Compound, Symmetry, Case, Method, Remark, Result, lab value
ordered Hg0.5Zn0.5Te, "P3m1, #156", -, DFT (PBEsol), -, mean atomic volume 31.2 Å^3/atom, -
Sc6RhTe2 (scandium rhodium telluride), "P-62m, #189", -, SevenNet-l3i5 (machine-learned potential), -, mean atomic volume 22.2 Å^3/atom, volume 22.00 Å³/atom (diffraction)
ordered Hg0.5Zn0.5S, "P6_3mc, #186", +0.8% uniaxial strain along [11-20], DFT (r2SCAN), -, E(ε) − E(0) 0.262 meV per atom; uniaxial tensile stress (negative in compression) 0.464 GPa, -
MgSiO3, Cm, at 5 GPa, DFT (PBEsol), -, conduction-band effective mass 0.38 m₀, -
Ta2WC3 (tantalum tungsten carbide), "C2/m, #12", +1.2% uniaxial strain along [010], DFT (PBEsol), -, mean atomic volume 10.8 Å^3/atom, -
CdSnO3, R32, -, SevenNet-l3i5 (machine-learned potential), -, bulk modulus K 138 GPa, CdSnO3 (phase not stated): bulk modulus 185 GPa
ordered Mg0.25Zn0.75Te, "Cm, #8", -, SCAN, -, theoretical smallest direct gap 1.697 eV, "Mg0.25Zn0.75Te (alloy, F-43m): band gap 2.4 eV (UV-vis-NIR transmittance)"
C2MoSi, "P6_3mc, #186", -, DFT (PBE), -, mean atomic volume 11.7 Å^3/atom, -
YScGa4N6 (yttrium scandium gallium nitride), "Cm, #8", +1.6% biaxial strain in the (100) plane, DFT-LDA, -, theoretical smallest direct gap 2.753 eV, -
HfZr4C2O3, R-3m, on the lattice of HfZr4C2N3, DFT (PBEsol), -, N(E) within ~0.2 eV of EF 0.394 states/eV per atom, -
ordered Hf0.75Ti0.25N, "Pm-3m, #221", "+1.5% uniaxial strain along [111], other dimensions held", DFT (r2SCAN), doubtful, E(ε) − E(0) 3.277 meV per atom, -
YSc3O6, R3, -, DFT (PBEsol), -, length of lattice vector a 5.480 Å; c-axis length 14.45 Å; ρ 4.240 g/cm³; ⟨dNN⟩ 2.096 Å; d_min(Y–first shell) 2.176 Å; largest Y–ligand distance in the first coordination shell 2.426 Å, -